Simulation summary

| Crystal | Symmetry | Theory | Remark | Result | experimental value |
|---|---|---|---|---|---|
| Li₂Cd₂O₃ | C2/m | r²SCAN | - | mass per unit volume 5.77 g/cm³; ΔE vs. competing phases 55 meV/atom; E_coh 3.49 eV per atom | - |
| KLi2AcBi2 | P-3m1 | r²SCAN | - | mass per unit volume 6.03 g/cm³; E_coh 2.88 eV per atom | - |
| YOCl | I4/mmm | optB86b-vdW | - | formation energy from the elements -3.29 eV per atom | YOCl (P4/nmm): formation enthalpy = -1020 kJ/mol (powder, 298 K, oxide melt drop solution calorimetry) |
| LiNi₂Si₂ | P4/nmm | r²SCAN | - | formation energy from the elements -0.37 eV per atom | - |
| TiAuB | Cmcm | r²SCAN | - | formation energy from the elements -0.72 eV per atom | - |
| AsSeS | P3₁21 | r²SCAN | - | V/N 30.1 Å3/atom | - |
| Sr₂PCl | R3̄m | r²SCAN | - | total magnetic moment per atom 0.00 μB/atom | - |
| Mg3Ru5PdSn3 | I-4m2 | r²SCAN | - | V/N 15.7 Å3/atom | - |
| PrOs₄B₄ | P4₂/n | PBE | - | bulk elastic modulus 256 GPa | - |
| lambda-MnO₂ | - | r2SCANh | - | V/N 10.7 Å3/atom | MnO2 (P42/mnm): volume = 9.25 Å³/atom (diffraction) |
| Fe3Sn | Pm-3m | r²SCAN | - | largest site-resolved magnetic moment 2.80 μB; volume magnetization μ0M 1.64 T; magnitude of the spin polarization at the Fermi level 14 %; lowest energy among non-FM spin configurations, referenced to FM 88 meV per magnetic atom | Fe3Sn (P63/mmc): ordered moment = 2.2 μB (for Fe, saturation magnetisation), saturation magnetisation = 1.48 T (300 K) |
| pavonite (AgBi₃S₅) | - | r2SCAN+rVV10 | - | V/N 24.4 Å3/atom | volume = 24.46 Å³/atom (diffraction) |
| ScZrC2 | R-3m | r²SCAN | - | V/N 13.0 Å3/atom | - |
| Na₄PbS₄ | P4̄2₁c | r²SCAN | - | formation energy from the elements -1.01 eV per atom | - |
| Sr3Sn5 | Cmcm | r²SCAN | - | total magnetic moment per atom 0.00 μB/atom | - |
| CeRhAs | F4̄3m | r²SCAN | - | mass per unit volume 8.19 g/cm³; ΔE vs. competing phases 170 meV/atom; E_coh 5.18 eV per atom | - |
| RbInSn₂Se₆ | P1 | r2SCAN+rVV10 | - | mass per unit volume 4.83 g/cm³; ΔE vs. competing phases 9 meV/atom; E_coh 3.37 eV per atom | RbInSn2Se6 (trigonal): density = 4.832 g/cm³ (single crystal, calculated from X-ray cell) |
| MgC₂ | P4₂/mnm | DD-r2SCANH | - | calculated E_gap 4.76 eV | - |
| HgTi₂N₂Cl₄ | P2₁/c | r2SCAN+rVV10 | - | ΔE vs. competing phases 37 meV/atom | - |
| MnSeO₄ | Cmcm | r²SCAN | - | largest site-resolved magnetic moment 4.14 μB; volume magnetization μ0M 0.00 T; lowest energy among non-FM spin configurations, referenced to FM -21 meV per magnetic atom | ordered moment = 4.76 μB (α, NiSO4 type, for Mn, 5 K, neutron diffraction) |
| CsRuO₄ | I4₁/a | PBE | - | formation energy from the elements -1.18 eV per atom | - |
| LuCoZnGa₄ | P4/mmm | r²SCAN | - | smallest principal plasma frequency 3.84 eV; highest Drude plasma frequency along any direction 5.21 eV; √⟨v_F²⟩ 6.64 10⁵ m/s; product of bulk resistivity and electron mean free path 14.7 10⁻¹⁶ Ω m²; ρ × λ (best axis) 12.4 10⁻¹⁶ Ω m²; resistivity times electron mean free path along the axis where the product is largest 23.1 10⁻¹⁶ Ω m² | - |
| cubic YOF | F-43m | HSE06 | - | calculated direct gap Eg^dir 7.56 eV | YOF (R-3m): band gap = 7.2 eV (powder) |
| CsRuCl₆ | R3̄m | r²SCAN | - | r2SCAN saturation magnetization μ_0M_s 0.00 T | - |
| Ag₂CuFeO₄ | P2/m | r2SCAN+U | - | mass per unit volume 6.85 g/cm³ | - |
| ZrMo₂O₈ | C2/m | r2SCAN+rVV10 | - | formation energy from the elements -2.54 eV per atom | - |
| LiSnF₃ | R3m | HSE06+D3 | - | calculated direct gap Eg^dir 5.16 eV; mass per unit volume 4.65 g/cm³ | - |
| fergusonite LaNbO₄ | C2/c | r²SCAN | - | average discharge voltage to a 0.05 V cutoff vs. Li metal 0.70 V; specific capacity for lithium down to 0.05 V 453 mAh/g; ΔV/V0 after Li uptake to a lower cutoff of 0.05 V 41 % | - |
| Dy₂InGe₂ | P4/mbm | r²SCAN | 4f moments left out | total magnetic moment per atom 0.00 μB/atom | - |
| Mn₂O(SO₄) | I4₁/amd | r2SCAN+U | - | largest site-resolved magnetic moment 4.15 μB; volume magnetization μ0M 0.00 T; lowest energy among non-FM spin configurations, referenced to FM -64.2 meV per magnetic atom | - |
| 1T-VSe2 | P-3m1 | r2SCAN+rVV10 | - | mass per unit volume 5.63 g/cm³; ΔE vs. competing phases 10 meV/atom; E_coh 4.29 eV per atom; density of states at the Fermi level 0.45 per eV per atom | - |
| LiBC | P6₃/mmc | r²SCAN | - | mass per unit volume 2.17 g/cm³; E_coh 5.58 eV per atom | - |